| crystal | space group | system | theory | remark | result | observed |
|---|---|---|---|---|---|---|
| VCrSe2 | C2/m | - | SCAN | - | calculated electronic band gap 0.00 eV | - |
| YLuTa2O8 | P2 | - | DFT (PBEsol) | - | volume 12.0 Å3/atom | - |
| CoPt7Ni6 | C2/m | - | MACE-MPA-0 (machine-learned potential) | - | volume 13.4 Å3/atom | - |
| As₄Se₄BrClI₂ | - | 2D sheet, uniaxial strain of +2.25% parallel to the shortest primitive vector | DFT (PBEsol) | - | valence band maximum below the vacuum level 5.40 eV | - |
| EuCd2P2 | P-3m1 | at 6 GPa | PET-OMat-S (machine-learned potential) | - | volume 21.5 Å3/atom | - |
| AgCo | #187 | (112̄0) plane strained biaxially by -3% | DFT (PBEsol) | doubtful | strain energy per atom 18.23 meV atom⁻¹ | - |
| TlSe-type InTlTe₂ | - | - | DFT (r2SCAN) | - | calculated lowest direct band-gap energy E_dir 0.603 eV | - |
| B1 NbC | - | - | DFT (PBEsol) | - | density of states within about 0.2 eV of the Fermi energy 0.360 states/eV per atom; ⟨v_F⟩ 8.203 10⁵ m/s; shear modulus (VRH average) 222.4 GPa; Hill Young's modulus E_H 542.2 GPa; single-crystal elastic constant C11 721.8 GPa; single-crystal elastic constant C12 121.9 GPa | shear modulus = 198 GPa (room-temperature experiment of Brown et al. 1966), Young's modulus = 580 GPa, C11 = 620 GPa (rock salt, single crystal), C12 = 200 GPa (rock salt, single crystal) |